First-principles data

At the PET-OMat-S (machine-learned potential) level, a Pt dopant on an Au site (6-fold site) in In2ZnAu7Sb2 in Fmmm, No. 69 (1/14 substitution) shows a substitution energy of -0.69 eV.

According to HSEsol, Au3O4 in P21/c, No. 14 has a calculated band gap of 0.00 eV.

At the PBEsol level, a Cl dopant on an O site (site 3 of 4) in CuAg2AsO4 in P1, No. 1 (1/16 substitution) shows a substitution energy of 0.97 eV.

According to HSE06, Al8Cu3Ag2(110) surface in Cmmm, No. 65 (6.8 Å thick film) (remark: doubtful: it includes the strain energy of another functional's geometry) has a surface energy of 1.11 J/m2.

According to HISS, hexagonal cesium vanadium trichloride(10-10) surface in P63/mmc, No. 194 (12.4 Å thick film) (remark: not the ground state) has a calculated band gap of 4.41 eV.

According to PBEsol, In3MgSr in F222, No. 22 has an elastic Debye temperature of 239.4 K.

According to MACE-MPA-0 (machine-learned potential), ScAsTe in Pnma, No. 62 has a volume of 22.7 Å³/atom.

According to PBEsol, a neutral La vacancy in InPd4La2Si3 in P-4m2, No. 115 (30-site supercell) has a density of states within about 0.4 eV of the Fermi level of 0.562 states/eV per atom.

At the r2SCAN level, a neutral Mg-on-In antisite defect in InCu2Mg in P63/mmc, No. 194 (32-atom cell, μi = μi(pure element)) shows a defect formation energy of 0.24 eV.

According to HSE06, the (100) surface of Zn5STe4 in Imm2 (8.4 Å film) has a surface energy of 0.26 J/m2.

According to MS2, Pt2SSe3 in P3m1, No. 156 (remark: doubtful: the average over energy may be far from the value at the Fermi level itself, and can even change the other way) has a density of states within about 0.4 eV of the Fermi level of 0.153 states/eV per atom.

At the optB88-vdW level, a neutral Ge vacancy in V2Ti2GeSi in P4mm, No. 99 (24-site supercell) shows a density of states within about 0.4 eV of the Fermi level of 0.822 states/eV per atom.

According to HSE06, a Cr dopant on a Nb site (next to 6 S) in Pt3Nb2S6Se4 in P3m1, No. 156 (1/6 substitution) (remark: doubtful) has a net spin moment of the cell of 3.46 μB.

At the HSE06@PBE level, KCNSe(010) surface in Pbcm, No. 57 (10.0 Å thick film) shows a calculated smallest direct gap of 4.625 eV.

According to HISS, ScY2Mg in P4mm, No. 99 has a density of states within about 0.4 eV of the Fermi level of 0.978 states/eV per atom.

At the r2SCAN level, Pt4TiZr2Si4 in Immm, No. 71 shows a transverse speed of sound in a polycrystal of 2.946 km/s and an elastic Debye temperature of 388.3 K.

According to GW (G₀W₀@HSE06), a Sb dopant on a Si site (site 1 of 2) in two-layer pseudowollastonite (calcium metasilicate) (1/6 substitution) has a calculated widest gap near the Fermi level of 3.590 eV and a calculated gap between filled and empty levels of 3.590 eV.

According to r2SCAN, MnSrSb2 in P4/nmm, No. 129 (remark: not the ground state) has a density of states within about 0.2 eV of the Fermi level of 0.573 states/eV per atom, a spin polarisation near the Fermi level of -13.03 % and a largest spin moment on one atom of 3.872 μB. In the lab, MnSrSb2 (orthorhombic Pnma) shows an ordered moment of 4 μB (single crystal, for Mn, 80 K, single-crystal neutron diffraction).

At the HSE06 level, CdAg2GeS4 in Pna21, No. 33 shows an energy of formation of -0.46 eV/atom.

At the r²SCAN+SOC level, a Ti dopant on a vanadium site in L12 Rh3V (12.5% Ti substitution) shows a density of states within about 0.4 eV of the Fermi level of 0.671 states/eV per atom.

According to MACE-MPA-0 (machine-learned potential), an As dopant on a Ge site (6-fold site) in Ni3Ge2 in P2/c, No. 13 (1/12 substitution) has a substitution energy of 0.17 eV.

At the HSE06 level, a Ga dopant on a Si site in a sheet of InSiTe3 (1/6 substitution) shows a calculated widest gap near the Fermi level of 1.276 eV, a net spin moment of the cell of 1 μB and a largest spin moment on one atom of 0.075 μB.

According to MVS, a 2D form of ReMoTaSe6 has a calculated widest gap near the Fermi level of 0.919 eV and a calculated gap between filled and empty levels of 0.919 eV.

According to vdW-DF3-opt2, the (001) surface of InP in P42/mnm (10.4 Å film) has an ionization energy of 5.25 eV. Experimentally, InP (F-43m) has an ionisation energy of 5.75 eV.